DFT results

Crystal & Space group & Case & expt. & Method & Result \\
\hline
NbMoCN & P3m1 & (0001) plane strained biaxially by -2.4% & - & PET-MAD-S 1.6 (machine-learned potential) & V/N 10.5 Å³/atom \\
ScAlO$_3$ & R3 & - & ScAlO3 (GdFeO3-type perovskite, Pnma): bulk modulus 218 GPa (isothermal, from high-pressure compression) & SevenNet-0 (machine-learned potential) & compression modulus 166 GPa \\
PbHfS$_3$ & Pnma & ε_[010] = -1%, uniaxial & - & PBE & calculated energy band gap 1.52 eV \\
Li$_2$Sn$_2$C$_3$ & R3m & (0001) plane strained biaxially by +0.8% & - & PBEsol & V/N 14.0 Å³/atom \\
LiAlSn$_2$O$_6$ & R3 & - & - & PBEsol & calculated density 5.751 g/cm³; mean nearest-neighbor separation 1.967 Å; a-axis lattice constant 5.195 Å; lattice parameter c 13.61 Å; mean Li-site bond distance (CN = 3) 2.027 Å \\
TiO$_2$ & P6$_2$22 & - & TiO2 (P42/mnm): volume 10.41 Å³/atom (diffraction) & PET-OMAD-S (machine-learned potential) & V/N 19.6 Å³/atom \\
Pb$_3$MgO$_4$ & P4/mmm & - & - & rVV10 & E$_f$ -1.44 eV atom⁻¹ \\
ordered PdGe$_{0.5}$Si$_{0.5}$ & P2$_1$/m & - & - & PET-OMat-S (machine-learned potential) & V/N 15.9 Å³/atom \\